Calculated properties

Q: What does HSE12s give for Si-site Sb (site 3 of 5) in Ni3CoVSi7 [Amm2] (substitution level 1/14)?
A: The D(E) averaged from about 0.4 eV below to about 0.4 eV above E_F is 0.291 states/eV per atom.

Task: estimate the r²SCAN result for V3Ir4Al8 [Pm-3m].
Answer: D(E) averaged from about 0.4 eV below to about 0.4 eV above E_F 0.519 states/eV per atom, spin polarisation near the Fermi level 45.48 % and maximum site-projected spin moment 2.180 μ_B

Q: What does r²SCAN give for the neutral Hf vacancy in rutile hafnia [P42/mnm] (supercell size: 24 atoms) (remark: doubtful: two programs disagree under PBEsol)?
A: The total spin moment per cell is 4.001 μ_B and the maximum site-projected spin moment is 0.688 μ_B.

Task: estimate the r²SCAN result for the neutral Cr vacancy in Ir2FeCr [Pmm2] (supercell size: 32 atoms) (remark: doubtful).
Answer: spin polarisation near the Fermi level 13.71 %, total spin moment per cell 21.9 μ_B and maximum site-projected spin moment 2.751 μ_B

Task: estimate the PBEsol result for Nb substituting for Ti in Zr3Ti3Ge2P [P-62m] (1 in 9).
Answer: D(E) averaged from about 0.4 eV below to about 0.4 eV above E_F 0.520 states/eV per atom

Q: What does HSE06 give for a neutral Pt antisite on the Zn site (12-fold site) in Zn6Pt5 [Immm] (supercell size: 33 atoms)?
A: The D(E) averaged from about 0.4 eV below to about 0.4 eV above E_F is 0.222 states/eV per atom.

Q: What does OFR2 give for Ti substituting for Sc in Fr2RbScF6 [Fm-3m] (1 in 4) (remark: doubtful: it includes the strain energy of another functional's geometry)?
A: The ΔE_sub is 2.6 eV.

Task: estimate the PBEsol result for the neutral S vacancy (next to 2 Sn and 1 Ti) in Sn3TiS8 [R-3m] (24-atom supercell, referenced to the pure elements).
Answer: formation enthalpy 1.1 eV

Q: What does HSE06 give for Sn-site Ir in stannite-type copper cadmium tin selenide (substitution level 1/4)?
A: The calculated largest energy gap near the Fermi level is 0.666 eV and the calculated electronic gap between occupied and empty levels is 0.000 eV.
Experiment gives undoped Cu2CdSnSe4 (I-42m) a band gap of 0.89 eV.

Task: estimate the HSE06 result for Ga4Co5Cr(110) [P4/mmm] (film 4.0 angstroms in thickness) (remark: doubtful).
Answer: work function Φ 4.4 eV

Q: What does r2SCAN+rVV10 give for Al6Ir5(001) [Immm] (film 6.3 angstroms in thickness)?
A: The surface formation energy is 2.2 J m-2.

Task: estimate the r²SCAN result for the neutral Cu vacancy in CuRh9Ti2 [P4/mmm] (48-atom supercell, referenced to the pure elements).
Answer: formation enthalpy 1.5 eV

Task: estimate the HSE06 result for Ti-site Hf in Al2VTi [P4/mmm] (substitution level 1/9).
Answer: D(E) averaged from about 0.4 eV below to about 0.4 eV above E_F 0.450 states/eV per atom

Q: What does PBEsol give for La-site Sr in AuLaSi [P-6m2] (substitution level 1/8)?
A: The ΔE_sub is 0.7 eV.

Task: estimate the r²SCAN result for Fe-site Al in FeHf3N [Cmcm] (substitution level 1/6).
Answer: ΔE_sub -0.4 eV

Task: estimate the BEEF-vdW result for Sc4SiTe3 [I4/mmm].
Answer: D(E) averaged from about 0.4 eV below to about 0.4 eV above E_F 0.490 states/eV per atom

Q: What does r²SCAN give for Pt5RhTa6(001) [Immm] (film 5.9 angstroms in thickness)?
A: The average nearest-neighbor distance ⟨d_NN⟩ is 2.755 Å, the extent of the slab's atomic coordinates along the surface normal is 3.844 Å and the smallest interatomic separation is 2.740 Å.

Task: estimate the rVV10 result for Sn5Zn3O8 [P4mm].
Answer: E_f -1.3 eV/atom

Task: estimate the PET-OMat-S (machine-learned potential) result for V2Ga2O7 [C2/m].
Answer: cell volume per atom 12 Å3/atom

Task: estimate the r²SCAN result for ScYAs(100) [P4/nmm] (film 6.1 angstroms in thickness).
Answer: surface formation energy 1.3 J m-2

Task: estimate the r²SCAN result for V substituting for Ti in TiW2 [Fd-3m] (1 in 8).
Answer: D(E) averaged from about 0.4 eV below to about 0.4 eV above E_F 0.483 states/eV per atom

Q: What does r²SCAN give for Y-site Hf (site 1 of 2) in hexagonal GaYO3 [P63cm] (substitution level 1/6)?
A: The a-axis length is 6.016 Å, the lattice parameter c is 11.68 Å, the average distance from the dopant site to its 7 nearest neighbors is 2.158 Å and the volumetric strain based on volume per atom is -0.686 %.

Q: What does r²SCAN give for europium(II) hydride [Pnma]?
A: The magnetic moment is 2.3 Bohr magnetons per atom.

Q: What does rMS-RPBEl give for Zn substituting for Mg in MgIrP [Pnma] (1 in 8) (remark: doubtful: it includes the strain energy of another functional's geometry)?
A: The ΔE_sub is 1.3 eV.

Task: estimate the r²SCAN result for Ti3Sn [Pm-3m].
Answer: a-axis length 4.154 Å

Task: estimate the PBEsol result for La4CSe3 [P2/c] (remark: without LO-TO splitting).
Answer: highest phonon wavenumber at q = 0 (without LO–TO splitting) 297 cm⁻¹

Q: What does r²SCAN give for the neutral Ga vacancy (site 1 of 6) in AlGa3N2Sb2 [P1] (supercell size: 32 atoms)?
A: The D(E) averaged from about 0.4 eV below to about 0.4 eV above E_F is 0.183 states/eV per atom.

Task: estimate the HISS result for cobalt phosphoselenide(100) [P21/c] (film 16.6 angstroms in thickness).
Answer: calculated bandgap 1.2 eV

Task: estimate the r²SCAN result for the (010) surface of Pb3Zn2S2Te3 [Cm] (6.1 Å film).
Answer: CBM depth below vacuum 4.6 eV

Q: What does PBEsol give for a neutral He interstitial in Mn3Ir4Ga [Pmmm] (32-atom cell) (remark: doubtful)?
A: The D(E) averaged from about 0.4 eV below to about 0.4 eV above E_F is 0.614 states/eV per atom, the spin polarisation near the Fermi level is 10.01 %, the total spin moment per cell is 13.42 μ_B and the maximum site-projected spin moment is 2.866 μ_B.

Task: estimate the r²SCAN result for the (001) surface of Fe13Si2 [C2/m] (14.0 Å film).
Answer: work function Φ 3.9 eV

Task: estimate the PBEsol+DMFT result for the neutral Co vacancy (14-fold site) in AlCoFe [P3m1] (supercell size: 36 atoms).
Answer: largest persistent d-electron local moment in the paramagnet 2.389 μ_B and highest instantaneous on-site magnetic moment of the d electrons 2.659 μ_B